Simulation summary

zinc-blende mercury telluride
functional: GGA-PBE
remark: doubtful
shear modulus (Hill average): 12.39 GPa
Young's modulus (Hill average): 33.20 GPa
elastic constant C11: 43.68 GPa
elastic constant C12: 29.85 GPa
elastic constant C44: 18.31 GPa
Poisson's ratio (Hill average): 0.339
lab value: shear modulus = 14.7 GPa, Young's modulus = 39.4 GPa (290 K, Hill average from single-crystal stiffnesses), C11 = 53.61 GPa (sphalerite, 300 K), C12 = 38.1 GPa (zincblende, 290 K), C44 = 20.4 GPa (single crystal, 290 K), Poisson's ratio = 0.344 (isotropic average of measured elastic constants)

InGaP2 (P3m1, no. 156), biaxially strained by +1.5% in the (0001) plane
functional: GGA-PBE
hole mass (harmonic mean over directions): 0.157 m_e
energy relative to the unstrained cell: 4.534 meV/atom
mean in-plane stress, positive in tension: 2.079 GPa

manganese telluride (MnTe) (P63/mmc, no. 194), biaxially strained by +2% in the (0001) plane
functional: WC
remark: doubtful
density of states within about 0.2 eV of the Fermi level: 0.386 states/eV per atom

Na2SrSnS4 (I-42m)
functional: HSE06@PBE
theoretical band gap: 3.4 eV
lab value: Na2SrSnS4 (R3c): optical gap = 3.12 eV (at an unstated temperature, from the absorption edge)